First-principles data

With PET-OMat-S (machine-learned potential), we obtain for Ti3SnO8 (space group P2) (-0.75% uniaxial strain along [100]) a volume of 11.0 Å³ per atom.
Measurements on unstrained CuInS2 (I-42d) find a volume of 21.22 Å³/atom (diffraction). With r2SCAN+D3(BJ), we obtain for CuAu-ordered copper indium disulfide ((001)-plane biaxial strain: +0.8%) a volume of 21.0 Å³ per atom.